Q: What does r2SCAN+D3(BJ)-ATM give for Ag1 Au1 Cd2 Cs2 Se4 (space group C2/m)?
A: The calculated band gap is 2.19 eV.

Q: What does HSE06 give for As2 Cs1 Mg4 P1 (space group P4/mmm) (P = 1.5 GPa)?
A: The calculated band gap is 1.84 eV.

Task: estimate the HSE06 result for Ag1 Au5 (space group P6̄2m) (sheared by +0.75% between the [0001] and [112̄0] axes).
Answer: calculated band gap 0.00 eV

Task: estimate the RS-DDH result for YScInN3 (space group Imm2) (-1% biaxial strain in the (001) plane).
Answer: calculated band gap 1.97 eV

Q: What does HSE06 give for MgPt2Si (space group I4/mmm)?
A: The calculated band gap is 0.00 eV.

Task: estimate the HSE06 result for rock-salt YN (space group Fm3̄m) (under uniaxial strain of +3% in the [001] direction).
Answer: calculated band gap 1.05 eV
Measurements on unstrained YN (Fm-3m) find a band gap of 1.5 eV.

Q: What does r2SCAN give for Ba2Sc2Ag2Te5Se (space group Amm2)?
A: The calculated band gap is 0.75 eV.

Task: estimate the HSE06+D3(BJ) result for Pt1 S2 Se2 Sn1 (space group P3̄m1).
Answer: calculated band gap 0.56 eV

Task: estimate the evGW0@r2SCAN result for Bi1 O5 Sb1 Si1 (space group Cm).
Answer: calculated band gap 4.03 eV

Q: What does HSE06+D3(BJ) give for S2 V1 (space group P6₃mc) (remark: doubtful)?
A: The calculated band gap is 0.32 eV.

Q: What does PBEsol give for C4 Hf1 Sn1 Zr2 (space group P3m1)?
A: The calculated band gap is 0.65 eV.

Q: What does HSE06 give for Al6 Si5 (space group R3̄c) (-0.8% (0001) biaxial strain)?
A: The calculated band gap is 0.91 eV.

Task: estimate the HISS+SOC result for Ge1 Pt1 W1 (space group P4/nmm).
Answer: calculated band gap 0.00 eV

Q: What does SOGGA give for rock-salt NbC (+2% (110) biaxial strain)?
A: The calculated band gap is 0.00 eV.
Measurements on unstrained NbC (Fm-3m) find a band gap of 0 eV (a metal, no gap).

Q: What does LDA+U give for Ba3 Cu2 O4 Se2 Sr1 (space group I4mm)?
A: The calculated band gap is 0.00 eV.

Q: What does DD-r2SCANH give for In2 Mg3 O6 (space group R3m)?
A: The calculated band gap is 4.23 eV.

Task: estimate the rev-vdW-DF2 result for Nb2 Ru3 Y1 (space group P4/mmm).
Answer: calculated band gap 0.00 eV

Task: estimate the LAK result for C2 Ti1 Zr1 (space group R3̄m).
Answer: calculated band gap 0.00 eV

Task: estimate the evGW@r2SCAN result for Bi1 Ge2 Sb1 Se5 (space group Cm) (under uniaxial strain of +0.5% in the [100] direction).
Answer: calculated band gap 0.32 eV

Task: estimate the HISS result for Al2 Ir6 Zn3 Zr1 (space group Immm) (+0.75% (100) biaxial strain).
Answer: calculated band gap 0.00 eV

Task: estimate the r2SCAN result for Sr2ScTaO6 (space group P4/mmm).
Answer: calculated band gap 3.41 eV

Q: What does LDA give for Ni9CuAg2 (space group C2/m)?
A: The calculated band gap is 0.00 eV.

Q: What does GFN1-xTB (tight binding) give for Mo1 Se4 W1 (space group R3m) (remark: doubtful: it relaxed to a cell whose proportions differ from the given one's by over 8%)?
A: The calculated band gap is 1.05 eV.
Measurements on Mo0.5W0.5Se2 (monolayer, P63/mmc) find an optical gap of 1.57 eV (monolayer, 300 K, photoluminescence).

Q: What does HISS give for Ag3SO4F (space group P-43m) (at 8 GPa)?
A: The calculated band gap is 3.51 eV.

Task: estimate the LAK result for Cs1 K3 Rb2 S2 Se3 Te1 (space group P1).
Answer: calculated band gap 1.35 eV

Q: What does HSEsol give for Ag2 Na2 S4 Th1 (space group C2/m)?
A: The calculated band gap is 2.48 eV.

Q: What does HSE12 give for zinc-blende MgSe (+2.4% (001) biaxial strain)?
A: The calculated band gap is 3.78 eV.
In the lab, unstrained MgSe (zinc blende, F-43m) shows a band gap of 4.05 eV (300 K).

Q: What does TASK give for C4 Cu1 Ga1 N4 (space group P4̄3m) (under uniaxial strain of +0.75% in the [111] direction)?
A: The calculated band gap is 3.63 eV.

Q: What does TPSSh give for As4 Be1 Cd1 Si2 (space group I4̄) (under uniaxial strain of -0.75% in the [001] direction)?
A: The calculated band gap is 1.75 eV.

Q: What does LDA give for 4H-SnS2 (space group P63mc)?
A: The calculated band gap is 0.88 eV.
Experiment gives SnS2 (P63mc) a band gap of 2.22 eV (4-layer polytype, optical absorption).

Q: What does HSE06 give for S2 Te2 Ti1 V1 (space group P6̄m2) (lattice parameters set to TiMoS₂Te₂ values)?
A: The calculated band gap is 0.00 eV.

Q: What does r2SCAN+SOC give for Ge2 La1 Mg1 Rh1 (space group I4̄m2)?
A: The calculated band gap is 0.00 eV.